- In1 Se1, free-standing 2D crystal, +1% uniaxial strain along the shortest lattice vector: PBEsol electron affinity 3.77 eV
- Heusler TaRu₂Al (Fm3̄m, No. 225), P = 5 GPa: PBE density of states within about 0.2 eV of the Fermi level 0.033 states/eV per atom
- Ca3 S1 Sn1 (Pm3̄m, No. 221), in the Ca₃GeS lattice: PET-OMAD-S (machine-learned potential) bulk modulus 47 GPa
- KLaRu2O6 (I-42m), +1.5% biaxial strain in the (001) plane, other dimensions held: r2SCAN calculated band gap 0.00 eV
- Bi1 S6 Sb3, free-standing 2D crystal: LDA formation energy -0.33 eV per atom
- Cr (Im3̄m, No. 229): r2SCAN volume 11.2 Å³ per atom [experiment: volume = 11.99 Å³/atom (diffraction)]
- LaYRu4As4 (C2/m): PBE density 8.425 g/cm³, mean distance to the nearest neighbour 2.593 Å, lattice constant a 11.19 Å, lattice constant b 4.209 Å, lattice constant c 8.416 Å, β of the conventional cell 112.2 °
- In1 Se1 Te1 Tl1 (Ima2, No. 46), -2% biaxial strain parallel to (010): PET-OMAD-S (machine-learned potential) energy relative to the unstrained cell 4.199 meV/atom, mean in-plane stress, positive in tension -1.166 GPa
- IrNi (P4/mmm), on the lattice of CoNi: PBEsol mean distance to the nearest neighbour 2.422 Å, mean distance from the Ir site to its 12 nearest neighbours 2.448 Å
- Al1 Co1 Ni1 Pt1 (P4mm, No. 99): PBE (remark: doubtful) lattice constant c 6.450 Å
- Pb3Ti2SnO9 (Cm), +0.75% biaxial strain in the (001) plane: PBE longest distance from O to its first shell of neighbours 2.080 Å, strain normal to the (001) plane -0.419 %
- O8 Sc1 Si2 Ta1 (I4̄m2, No. 119): MACE-MPA-0+D3(BJ) (machine-learned potential) (remark: without LO-TO splitting) highest zone-center phonon frequency 1016 cm⁻¹
- Pb1 Sn1 Te2 (R3̄m, No. 166): LDA elastic constant C33 73.39 GPa, elastic constant C44 52.67 GPa
- Co7 Cu1 (P4/mmm, No. 123), -0.5% biaxial strain parallel to (001): PBEsol density of states within about 0.2 eV of the Fermi level 1.130 states/eV per atom, spin polarisation near the Fermi level -72.40 %, largest spin moment on one atom 1.643 μB
- Ag9 Al2 Ni1 (P3̄m1, No. 164), P = 2.5 GPa: PBE density of states within about 0.4 eV of the Fermi level 0.396 states/eV per atom
- CsCl-type CsBr (Pm3̄m, No. 221), -1.2% biaxial strain parallel to (110): PET-OMAD-S (machine-learned potential) volume 37.5 Å³ per atom
- Cd4 S6 Si1 (Cc, No. 9), +3% shear, axes [010] and [001]: PBEsol hole mass (harmonic mean over directions) 1.405 m_e, energy relative to the unstrained cell 1.213 meV/atom, shear stress 0.570 GPa
- As1 Hg6 P1 (P6̄m2, No. 187): revPBE density of states within about 0.2 eV of the Fermi level 0.469 states/eV per atom
- Cd1 O4 Sc2 (Fd3̄m, No. 227): PBEsol mean electron effective mass 0.35 electron masses
- Ba1 O6 Sn1 Sr1 Zr1 (F4̄3m, No. 216): PBE formation energy -2.69 eV per atom
- Te1 Zn1 (P6₄22, No. 181): MACE-MPA-0 (machine-learned potential) (remark: without LO-TO splitting) highest zone-center phonon frequency 178 cm⁻¹ [experiment: Te1 Zn1 (F-43m): highest zone-centre phonon = 176.8 cm⁻¹ (inelastic neutron scattering at room temperature)]
- Cd1 Mg1 Te2 (I4̄2d, No. 122), uniaxially strained by +3% along [001]: PBE volume 35.5 Å³ per atom
- monoclinic CoSb2 (P21/c), +1% uniaxial strain along [100], other dimensions held: PBE mean distance to the nearest neighbour 2.544 Å, shortest distance from Co to its first shell of neighbours 2.519 Å, longest distance from Co to its first shell of neighbours 2.612 Å
- Bi1 Ge2 Sb3 Te8 (Cm, No. 8): PBE+rVV10L (remark: doubtful: it includes the strain energy of another functional's geometry) formation energy -0.04 eV per atom
- As1 Ga1 In1 P1 (P4̄m2, No. 115): PBEsol lowest optical phonon at the zone centre (negative if imaginary) 46.97 cm⁻¹
- C4 Nb1 Si3 (P4̄m2, No. 115): GFN1-xTB (tight binding) lowest optical phonon at the zone centre (negative if imaginary) 132.0 cm⁻¹
- Ge4 S1 Se3 (P1̄, No. 2): PET-MAD-S 1.6 (machine-learned potential) (remark: doubtful: it includes the strain energy of another functional's geometry) formation energy -0.19 eV per atom
- As1 Fe1 (Fm3̄m, No. 225): WC (remark: not the ground state) density of states within about 0.2 eV of the Fermi level 1.474 states/eV per atom, mean Fermi velocity 3.095 10⁵ m/s, spin polarisation near the Fermi level -64.42 %, largest spin moment on one atom 2.275 μB [experiment: As1 Fe1 (MnP type, Pnma): ordered moment = 0.5 μB (for Fe, double-helical spin order)]
- Cr4 Mo1 N5 (R3̄m, No. 166): PBEsol net magnetic moment 1.03 μB per atom
- As1 Ga1, -1% biaxial strain parallel to (001): PBE0@PBE calculated smallest direct gap 1.491 eV [experiment: unstrained As1 Ga1 (cubic, F-43m): band gap = 1.42 eV (direct)]
- Se1 Sn1 (P6₃/mmc, No. 194): LDA calculated band gap 0.00 eV [experiment: Se1 Sn1 (Pnma): band gap = 0.9 eV (approximate)]
- tetradymite-type Sb₂SeTe₂ (R3̄m, No. 166): PBE+D3(BJ) volume 29.7 Å³ per atom [experiment: volume = 30.32 Å³/atom (302 K, diffraction)]